Simulation summary

Within PBEsol, Hf3 N4 Ta1 in Pmm2 (+1.5% uniaxial strain along [100]) is found to have a calculated band gap of 0.00 eV.

Cs2 F6 Si1 in Fm3̄m was studied in LDA, where its volume equals 17.5 Å³/atom. Experimentally, it has a volume of 19.52 Å³/atom (diffraction).

Au2 Cu1 Pd5 in I4/mmm was studied in WC, where its volume equals 14.8 Å³/atom.

Ca2Rh3Cd in R-3m was studied in rVV10, where its calculated band gap equals 0.00 eV.

MnFe2Pt in R-3m was studied in optB88-vdW (remark: not the ground state), where its magnetic moment equals 2.25 μB/atom.

Within SOGGA11, Li1 Ni4 Sb1 in C2/m is found to have a density of states within about 0.2 eV of the Fermi level of 0.955 states/eV per atom.

Within PET-OMAD-S+D3(BJ) (machine-learned potential), Bi1 I1 Se1 in C2/m is found to have a shear modulus (Hill average) of 15.58 GPa, a Young's modulus (Hill average) of 40.25 GPa and a Poisson's ratio (Hill average) of 0.292.

Within r2SCAN, N2 Sn1 Zn1 in R3m is found to have a density of 6.480 g/cm³, a mean distance to the nearest neighbour of 2.041 Å, a lattice constant a of 3.388 Å, a lattice constant c of 16.41 Å and a mean distance from the Sn site to its 4 nearest neighbours of 2.088 Å.

half-Heusler LuNiSb (at 2 GPa) was studied in PET-OMAD-S (machine-learned potential), where its longitudinal speed of sound in a polycrystal equals 4.196 km/s, its transverse speed of sound in a polycrystal equals 2.358 km/s and its elastic Debye temperature equals 290.1 K. Measurements on LuNiSb (F-43m) at ambient pressure find a longitudinal speed of sound of 4.5 km/s (polycrystal, 295 K, ultrasonic pulse measurement) and a transverse speed of sound of 2.585 km/s (polycrystal, 295 K, ultrasonic pulse measurement).

ordered La₃As₁.₅P₀.₅ in Cm (+0.5% uniaxial strain along [100]) was studied in r2SCAN, where its lattice constant a equals 22.33 Å, its lattice constant b equals 4.306 Å, its lattice constant c equals 7.450 Å, its density equals 5.362 g/cm³, its mean distance to the nearest neighbour equals 2.975 Å and its shortest distance from P to its first shell of neighbours equals 2.922 Å.

Within PBEsol, Au1 V8 in I4/mmm (-2% biaxial strain in the (001) plane) is found to have a lowest optical phonon at the zone centre (negative if imaginary) of 128.2 cm⁻¹.

Within PBEsol, ordered ZnS₀.₄Se₀.₂Te₀.₄ in R3m (remark: without LO-TO splitting) is found to have a highest zone-center phonon of 324 cm-1.